HoMn2 (Fd-3m): theory against experiment

### Volume
| source | value | notes |
|---|---|---|
| experiment | 17.58 Å³/atom | diffraction |
| experiment | 17.29 Å³/atom | diffraction |
| DFT (r2SCAN) | 19.65 Å³/atom | calculated |